Simulation summary

trigonal Cu2InGaO4 (copper indium gallium oxide) in No. 164
functional: DFT-PBE
volume: 13 Å^3/atom

tetragonal Au-Cu compound AuCu2 in No. 139, +1% uniaxial strain along [110], other dimensions held
functional: DFT-PBEsol
D(E) averaged from about 0.2 eV below to about 0.2 eV above EF: 0.302 states/eV per atom
average Fermi velocity: 10.26 10⁵ m/s
energy relative to the unstrained structure: 0.889 meV per atom
tension-positive uniaxial stress: 2.465 GPa

orthorhombic MgTi2O5 (magnesium titanium oxide) in No. 59
functional: DFT-PBE
formation energy from the elements: -2.9 eV per atom
measured: MgTi2O5 (Cmcm): formation enthalpy -3.251 eV/atom (298 K, NIST-JANAF thermochemical tables)

theta-TaN, -4.5% biaxial strain in the (0001) plane
functional: DFT-PBEsol
volume: 10 Å^3/atom
measured: unstrained TaN (P-6m2): volume 10.78 Å³/atom (diffraction)

Si2N2O in Cmc21, +2% uniaxial strain along [001]
functional: DFT-PBEsol
volume: 12 Å^3/atom
measured: unstrained Si2N2O (Cmc21): volume 11.70 Å³/atom (diffraction)

ZrPtSe4 in P2/m, at 2 GPa
functional: r2SCAN+D3(BJ)
volume: 22 Å^3/atom

tetragonal ordered Sc0.5In0.5N in No. 123
functional: DFT (LDA)
remark: doubtful
⟨ε∞⟩: 10.93

orthorhombic Ni-Au-Sn compound Ni5AuSn2 in No. 38, at 5 GPa
functional: DFT-PBEsol
cell parameter a: 4.273 Å
unit-cell parameter b: 5.428 Å
c-axis length: 9.017 Å
density: 11.56 g cm⁻³
average nearest-neighbor distance: 2.548 Å
average Au-site bond length (12 nearest neighbors): 2.660 Å

hexagonal Y-Cu compound Y3Cu2 in No. 176, +3% biaxial strain in the (11-20) plane
functional: DFT-PBEsol
c-axis length: 4.891 Å
density: 5.545 g cm⁻³
average nearest-neighbor distance: 2.741 Å
shortest center-to-vertex distance in the Y coordination polyhedron: 2.802 Å
maximum distance from Y to its first-shell neighbors: 3.700 Å
strain along the (11-20) plane normal: -3.709 %

hexagonal ThFe2H2 (thorium iron hydride) in No. 191
functional: DFT-PBEsol
net magnetic moment μ: 0.5 μB per atom

fcc Ir in No. 225
functional: DFT-r2SCAN
volume: 14 Å^3/atom
measured: volume 14.15 Å³/atom (diffraction)

monoclinic Ag-Cu-Sn compound Ag5CuSn2 in No. 6
functional: PET-MAD-S 1.6 (machine-learned potential)
G_VRH: 21.52 GPa
aggregate Young's modulus Y (VRH): 59.42 GPa

monoclinic Zr2NbWC4 (zirconium niobium tungsten carbide) in No. 12, +1.2% uniaxial strain along [100]
functional: DFT-r2SCAN
cell parameter a: 10.85 Å
unit-cell parameter b: 3.200 Å
c-axis length: 5.547 Å
density: 8.882 g cm⁻³
average nearest-neighbor distance: 2.246 Å
shortest center-to-vertex distance in the Zr coordination polyhedron: 2.317 Å

tetragonal Co2PtPdSi2 (cobalt platinum palladium silicide) in No. 115, +4.5% uniaxial strain along [001]
functional: DFT-PBE
mean transverse strain ε_trans: -1.080 %

tetragonal CeCdCuO4 (cerium cadmium copper oxide) in No. 107, +1.5% uniaxial strain along [110]
functional: DFT-PBEsol
D(E) averaged from about 0.2 eV below to about 0.2 eV above EF: 0.166 states/eV per atom
energy relative to the unstrained structure: 2.055 meV per atom
tension-positive uniaxial stress: 3.778 GPa

In2NP in P3m1, +1.5% shear strain between [1-100] and [0001]
functional: WC
computed band-gap energy: 0.0 eV

rhombohedral ordered Mg0.5Zn0.5Se in No. 160, at 3 GPa
functional: PBEsol+D3(BJ)
computed direct gap Eg,dir: 1.855 eV

orthorhombic ordered W0.375Mo0.625 in No. 35, +3.6% uniaxial strain along [100]
functional: EAM (force field)
volume: 16 Å^3/atom

cubic ZnO (zinc oxide) in No. 216
functional: PET-OMat-S (machine-learned potential)
remark: without LO-TO splitting
highest-frequency Γ mode without LO–TO splitting: 362 cm^-1
measured: ZnO (P63mc): highest zone-centre phonon 552 cm⁻¹ (the silent B1 mode, at 10 K, by inelastic neutron scattering, on a single crystal)

InScAl2N4 in P3m1
functional: PET-MAD-S 1.6 (machine-learned potential)
remark: without LO-TO splitting
highest-frequency Γ mode without LO–TO splitting: 825 cm^-1

tetragonal LiBiNb2O6 (lithium bismuth niobium oxide) in No. 123
functional: PET-OMAD-S (machine-learned potential)
volume: 13 Å^3/atom

rhombohedral TaWCSi in No. 160, +2% biaxial strain in the (0001) plane
functional: DFT (LDA)
D(E) averaged from about 0.2 eV below to about 0.2 eV above EF: 0.727 states/eV per atom
average Fermi velocity: 4.029 10⁵ m/s

orthorhombic RuCo2PdSi8 (ruthenium cobalt palladium silicide) in No. 47
functional: DFT-PBE
remark: doubtful: it includes the strain energy of another functional's geometry
formation energy from the elements: -0.3 eV per atom

CdZnSnO4 in Imma
functional: HSE06@PBE
computed band-gap energy: 2.1 eV